DFT results

Formula & Symmetry & Case & Theory & Remark & Calculated band gap [eV] & observed \\
\hline
SrMg2Si2 & I4/mmm, tetragonal & - & hybrid DFT (HSE06) & - & 0.00 & - \\
ordered Mg0.8Zn0.2Se & R3m, rhombohedral & at the lattice parameters of Mg4ZnS5 & r2SCAN+D4 & - & 3.16 & - \\
Ga4N3P & Pm, monoclinic & - & TASK & - & 0.41 & - \\
GaAlPN & Pmm2, orthorhombic & - & TM & doubtful: the cell isn't fully relaxed & 0.00 & - \\
Cu2SnS3 & Cmc2_1, orthorhombic & - & B1WC & - & 0.69 & - \\
GeS2 & I-42d & - & DFT (LDA) & doubtful: it relaxed to a cell whose proportions differ from the given one's by over 8% & 2.09 & GeS2 (amorphous): optical gap = 3.07 eV (298 K, Tauc gap) \\
Li3InAl2Te6 & I-4 & - & hybrid DFT (HSE06) & - & 2.70 & - \\
ScAlGe & P-62m, hexagonal & - & sX-LDA & - & 0.00 & - \\
TiSn2O6 & P-31m & on the lattice of ZrSn2O6 & DD-RSH-CAM & - & 4.68 & - \\
SnHf2SiO8 & C2/m, monoclinic & at the lattice parameters of SnGe2SiO8 & B3LYP & - & 4.76 & - \\
CdZn3Se2STe & Cm, monoclinic & - & hybrid DFT (HSE06) & - & 1.79 & - \\
Mg2YPd3 & P4/mmm, tetragonal & - & r2SCAN+SOC & - & 0.00 & - \\
InB2P2Sb & P3m1, trigonal & at the lattice parameters of GaB2P2Sb & DFT-PBEsol & - & 0.00 & - \\
In4PSb3 & R3m & -4.5% biaxial strain in the (0001) plane & hybrid DFT (HSE06) & - & 0.00 & - \\
La3Cd2 & I4/mmm & - & HSEsol & - & 0.00 & - \\
rhombohedral GeTe & - & ε_[11-20] = +3%, uniaxial & MS0 & - & 0.21 & unstrained GeTe (distorted rock salt, R3m): band gap = 0.6 eV \\